{"formula": "Pd7Ir", "sg": "Fm-3m", "xc": "hybrid DFT (HSE06)", "average volume per atom [A^3/atom]": 14.7}
{"formula": "tetragonal ZnIn₂SnP₄", "sg": "I4̄2m, no. 121", "xc": "HSE12s", "average volume per atom [A^3/atom]": 24.2}
{"formula": "rhombohedral HgBe₃S₃Se", "sg": "R3m, no. 160", "case": "-1% uniaxial strain along [11-20]", "xc": "DFT (PBEsol)", "average volume per atom [A^3/atom]": 17.2}
{"formula": "cubic antiperovskite Sr3SiO", "sg": "Pm-3m", "xc": "DFT (r2SCAN)", "average volume per atom [A^3/atom]": 25.6, "measured": "Sr3SiO (Pnma): volume = 25.54 Å³/atom (diffraction)"}
{"formula": "orthorhombic FeSbAs", "sg": "Pmn2₁, no. 31", "xc": "MS1", "average volume per atom [A^3/atom]": 17.1}
{"formula": "BaLaPd6Au4", "sg": "Immm", "xc": "hybrid DFT (HSE06)", "average volume per atom [A^3/atom]": 20.1}
{"formula": "tetragonal In₂GaAsSb₂", "sg": "P4̄m2, no. 115", "xc": "DFT (LDA)", "average volume per atom [A^3/atom]": 29.7}
{"formula": "tetragonal Mg₄LaCd", "sg": "P4/mmm, no. 123", "xc": "MACE-MPA-0 (machine-learned potential)", "average volume per atom [A^3/atom]": 25.5}
{"formula": "rhombohedral ordered Cd₀.₂₅Zn₀.₇₅Se₀.₇₅Te₀.₂₅", "sg": "R3m, no. 160", "xc": "hybrid DFT (HSE06)", "average volume per atom [A^3/atom]": 26.0}
{"formula": "trigonal LiYSeTe", "sg": "P3m1, no. 156", "xc": "DFT (PBEsol)", "average volume per atom [A^3/atom]": 27.5}
{"formula": "rhombohedral ordered PbS₀.₂₅Se₀.₅Te₀.₂₅", "sg": "R3m, no. 160", "case": "at 4 GPa", "xc": "DFT (r2SCAN)", "average volume per atom [A^3/atom]": 28.0}
{"formula": "purple plague (AuAl₂)", "sg": "Fm3̄m, no. 225", "case": "-1.2% biaxial strain in the (001) plane", "xc": "DFT (r2SCAN)", "average volume per atom [A^3/atom]": 17.9, "measured": "unstrained AuAl2 (Fm-3m): volume = 18.00 Å³/atom (diffraction)"}